Computed values

monoclinic SrCa₄O₅ (C2/m) | DFT (r2SCAN) | minimum first-shell distance around Ca 2.352 Å | d_max from Ca to its first coordination shell 2.481 Å
tetragonal ZnPbAs₂ (I4̄2d), under an applied pressure of 2 GPa | MACE-MPA-0 (machine-learned potential) (remark: without LO-TO splitting) | highest optical phonon frequency at Γ 256 1/cm
tetragonal AgMg₂AlTe₄ (I4̄2m), under an applied pressure of 1.5 GPa | DFT (r2SCAN) (remark: without LO-TO splitting) | highest optical phonon frequency at Γ 318 1/cm
LaCu2Ga3 (P6/mmm), +1.6% biaxial strain in the (10-10) plane | r²SCAN+SOC | electronic density of states near the Fermi level (within about 0.2 eV) 0.281 states/eV per atom | strain energy 4.833 meV per atom | average in-plane stress (tensile positive) 2.758 GPa
tetragonal BaPbCl₄ (P4/mmm) | DFT-PBEsol | c13 24.77 GPa | c33 65.73 GPa | c44 8.08 GPa | Poisson's ratio (Voigt–Reuss–Hill average) 0.354 | speed of sound (longitudinal, polycrystalline) 3.455 km/s | transverse elastic wave velocity in the polycrystal 1.642 km/s
trigonal Na₆OTe₂ (P3̄m1) | PBEsol+D4 | static εr 11.9
rhombohedral YNiMnZn (R3m) | DFT (LDA) | electronic density of states near the Fermi level (within about 0.2 eV) 0.720 states/eV per atom | Fermi velocity averaged over the Fermi surface 2.784 10⁵ m/s | spin polarisation of the electronic states near the Fermi level -24.82 % | maximum spin magnetic moment on a single atom 3.016 μ_B
rhombohedral HgSiF₆ (R3̄), with the lattice vectors of HgGeF₆ | PBE0 | calculated E_gap 6.01 eV
CdZn3S2Se2 (Amm2) | DFT-PBEsol | me* 0.12 mₑ
monoclinic SnSi₄Ge₂C (Cm), -4.5% biaxial strain parallel to (001) | PET-OMat-S (machine-learned potential) | strain energy 36.97 meV per atom | average in-plane stress (tensile positive) -6.370 GPa
stannite BeCu₂SnSe₄ (I4̄2m) | PBE0-1/3 (remark: doubtful: the cell isn't fully relaxed) | calculated direct band gap 2.052 eV
orthorhombic Ca₄N₂Se (Cmcm) | DFT-PBEsol | incompressibility 68 GPa
cubic HfCo₃B (Pm3̄m) | MACE-MPA-0 (machine-learned potential) | frequency of the lowest Γ-point optical mode (negative values denote imaginary frequencies) 112.0 1/cm
rhombohedral LuScB₂O₆ (R3̄), with the lattice vectors of LuAlB₂O₆ | HSE06+BSE (remark: doubtful) | EB of the lowest-lying direct exciton 0.968 eV | first bright exciton energy EX 6.065 eV | n at 589 nm including e–h interaction 1.931
HgCd4STe4 (R3m) | PET-MAD-S 1.6 (machine-learned potential) | incompressibility 41 GPa
BAl3P3As (P3m1) | SevenNet-l3i5 (machine-learned potential) (remark: without LO-TO splitting) | highest optical phonon frequency at Γ 727 1/cm
orthorhombic Mo₂SnP (Pmn2₁) | DFT (r2SCAN) | electronic density of states near the Fermi level (within about 0.2 eV) 0.657 states/eV per atom
cubic PtSn (P2₁3) | BEEF-vdW | volume per atom 21.1 Å^3/atom [measured: PtSn (P63/mmc): volume 19.81 Å³/atom (diffraction)]
orthorhombic Ti₃Ta₂NbMo₃Al₃ (Cmm2) | DFT (r2SCAN) | enthalpy of formation -0.31 eV per atom
monoclinic Pd₅Sn (C2/m), +3% biaxial strain parallel to (010) | DFT-PBEsol | volume per atom 15.5 Å^3/atom
trigonal Ti₄S₅Te₃ (P3m1), uniaxially strained by -1.2% along [112̄0] | rVV10 | electronic density of states near the Fermi level (within about 0.4 eV) 0.552 states/eV per atom | strain energy 0.843 meV per atom | stress along the uniaxial loading direction (positive for tension) -0.914 GPa
monoclinic La₃YO₈ (Cm) | MACE-MPA-0 (machine-learned potential) | volume per atom 15.0 Å^3/atom
tetragonal MgPtAl₅ (P4/mmm) | HISS (remark: doubtful: the k-mesh, or the interpolation on it, may be too coarse) | electronic density of states near the Fermi level (within about 0.2 eV) 0.302 states/eV per atom
4H-ZnS, uniaxially strained by -2% along [112̄0] | DFT (r2SCAN) | static εr 8.4 [measured: unstrained ZnS (cubic, F-43m): static permittivity 8.37 (single crystal, 298 K)]